| Crystal | Symmetry | Theory | Remark | E_form [eV atom⁻¹] | observed |
|---|---|---|---|---|---|
| Ce3Ga3Ge2O10S3 | P-62c | vdW-DF-cx | - | -2.15 | - |
| Na2WO4 | Fd-3m | HSE06+D3 | - | -2.18 | formation enthalpy = -1545 kJ/mol (reaction calorimetry) |
| hexagonal LaBr3 | - | hybrid DFT (HSE06) | - | -2.25 | formation enthalpy = -907.2 kJ/mol, or -2.351 eV/atom |
| ThSi2-type BaGe2 | I41/amd | revTPSS | - | -0.61 | - |
| olivine LiFePO4 | - | r2SCAN+D3 | D3 may have made this false | -2.26 | formation enthalpy = -1616 kJ/mol (high-temperature drop calorimetry) |
| Na2CdGe2S6 | Cc | vdW-DF3-opt2 | - | -0.71 | - |
| Cs2Sb | Pnma | PBE0 | - | -0.50 | - |
| CeNi2Al3 | P6/mmm | B3LYP | - | -0.73 | - |
| Cu2CoSnS4 | I-42m | DFT-LDA | - | -0.36 | - |
| Pb3Bi2S6 | Cmcm | RPBE | it relaxed far from the starting structure | -0.41 | - |
| alpha-La2S3 | - | optB88-vdW | - | -2.38 | formation enthalpy = -1287 kJ/mol (orthorhombic) |
| Sr2Bi2O5 | Pnma | r2SCAN+rVV10, corrected for spin-orbit coupling | - | -2.10 | - |